Computed values

| compound | space group | case | functional | remark | result | experiment |
|---|---|---|---|---|---|---|
| zincblende SiGe | F-43m | - | MS2 | - | calculated lowest direct band-gap energy E_dir 2.600 eV | - |
| titanium aluminide | P-6m2 | - | PBE | - | E_form -0.3 eV per atom | TiAl (P4/mmm): formation enthalpy -17.4 kcal/mol, or -0.377 eV/atom (298 K) |
| Ru3 Sn2 | R-3m | - | PBEsol | - | volume 17 Å^3/atom | - |
| O5 Rb1 V2 | Pmmn | - | r2SCAN | - | crystallographic density D_x 3.580 g/cm^3; mean nearest-neighbour (NN) spacing 1.880 angstrom; lattice parameter a 3.682 angstrom; lattice constant b 11.06 angstrom; c-axis lattice parameter 6.089 angstrom; mean bond length between the Rb site and its 8 nearest neighbours 2.966 angstrom | - |
| monoclinic GaInO3 | C2/m | - | PBE | - | crystallographic density D_x 5.999 g/cm^3; mean nearest-neighbour (NN) spacing 1.925 angstrom; lattice parameter a 13.21 angstrom; lattice constant b 3.269 angstrom; c-axis lattice parameter 6.093 angstrom; ∠(a, c) of the conventional cell 101.8 degrees | - |
| Au1 In1 | Pm-3m | - | WC | doubtful | mean carrier speed at the Fermi energy 9.973 10⁵ m/s | - |
| bixbyite-type vanadium sesquioxide | - | - | HSEsol | - | largest local magnetic moment (spin contribution) 1.600 μ_B | ordered moment 0.71 μB (cubic bixbyite, for V, 4 K, neutron powder diffraction) |
| InAl3O6 | R-3 | on the lattice of GaAl3O6 | PBEsol | - | ε(0) 9 | - |
| S2 Se1 Te1 Zr2 | - | 2D form, biaxial in-plane strain ε = +6% | r2SCAN+SOC | doubtful | ionisation energy 5.8 eV | - |
| Mn6 O8 Sn1 | Immm | - | PBE+U | - | lattice parameter a 6.691 angstrom; lattice constant b 6.993 angstrom; c-axis lattice parameter 9.890 angstrom | - |
| Bi2 Br2 Cl1 I3 | - | 2D form | PBE+D3 | - | E_form -0.8 eV per atom | - |
| Ge1 Se6 Si1 Sn1 | P2 | biaxially strained by +0.8% in the (100) plane | PBEsol+D3(BJ) | - | calculated bandgap energy 0.2 eV | - |
| Pb2ZrTiO6 | P4mm | -1.2% biaxial strain in the (100) plane | PBE | doubtful | electron band mass 0.90 m₀ | - |
| lanthanum scandate | I4/mcm | - | PBE | - | hole eff. mass (directional harmonic avg.) 0.799 m₀ | - |
| Al4PAs2Sb | Pmm2 | +2.4% uniaxial strain along [100] | GFN1-xTB (tight binding) | - | E_strain 3.011 meV atom⁻¹; σ (uniaxial, tension positive) 1.757 GPa | - |
| cubic perovskite lanthanum aluminate | - | -1% axial strain in the [001] direction | HSE06@PBE | - | calculated bandgap energy 5.1 eV | unstrained LaAlO3 (R-3c): band gap 5.6 eV (single crystal, optical measurement) |